Formula  Symmetry  System  Method  Remark  Result  experimental value
Ba2SrTi3O9  Amm2  N replacing O (site 3 of 5), dopant: N, 11.1%  hybrid DFT (HSE06)  doubtful  calculated max. energy gap near EF 1.642 eV  -
LaGaSc2O6  R3  -  HSE06+D3(BJ)  -  calculated max. energy gap near EF 6.117 eV; calculated HOMO-LUMO energy gap ΔEHL 6.117 eV  -
BiSbO4  Cmmm  neutral O vacancy (2-fold site), 24-atom cell  hybrid DFT (HSE06)  -  calculated max. energy gap near EF 2.488 eV; calculated HOMO-LUMO energy gap ΔEHL 2.488 eV  -
Mg3Al2O6  R3m  neutral missing Mg atom (site 2 of 3), 44 atoms per supercell  hybrid DFT (HSE06)  -  calculated max. energy gap near EF 3.153 eV; calculated HOMO-LUMO energy gap ΔEHL 0.967 eV; total spin moment per cell 2 μB; largest single-site spin moment (m_max) 0.539 μB  -
cooperite (PtS)  -  at a (001) biaxial strain of -0.75%  DFT-PBE  -  calculated max. energy gap near EF 0.459 eV; calculated HOMO-LUMO energy gap ΔEHL 0.459 eV  unstrained PtS (P42/mmc): optical gap = 0.8 eV (298 K)
BaSrTiSnO6  Pmm2  -  hybrid DFT (HSE06)  -  calculated max. energy gap near EF 4.772 eV; calculated HOMO-LUMO energy gap ΔEHL 4.772 eV  -
SiO2  P1  -  DFT-PBE  -  calculated max. energy gap near EF 6.017 eV; calculated HOMO-LUMO energy gap ΔEHL 6.017 eV  SiO2 (amorphous, fused silica): band gap = 8.9 eV
Li2NbBiO6  R3  Re substituting for Nb, 1 in 4  HSE06@PBE  -  calculated max. energy gap near EF 1.855 eV; calculated HOMO-LUMO energy gap ΔEHL 1.855 eV  -
CsAgBr2  P21/m  Te replacing Br (4-fold site), on 1 of 16 sublattice sites  BLYP  -  calculated max. energy gap near EF 1.931 eV; calculated HOMO-LUMO energy gap ΔEHL 0.000 eV  -
ordered KTa0.5Nb0.5O3  Pm  -  DFT-PBE  doubtful: this method may have relaxed the cell to another structure than the given one  calculated max. energy gap near EF 1.828 eV; calculated HOMO-LUMO energy gap ΔEHL 1.828 eV  KTa0.5Nb0.5O3 (alloy): band gap = 3.6 eV
Li3PO4  P-43n  Hg substituting for Li, 1 in 12  DFT-PBEsol  -  calculated max. energy gap near EF 3.238 eV; calculated HOMO-LUMO energy gap ΔEHL 0.000 eV  undoped Li3PO4 (Pnma): optical gap = 8.16 eV (single crystal, 293 K, optical absorption edge at K = 100 cm-1)
NaLiNb2O6  R3  -  DFT-PBEsol  -  calculated max. energy gap near EF 3.172 eV; calculated HOMO-LUMO energy gap ΔEHL 3.172 eV  -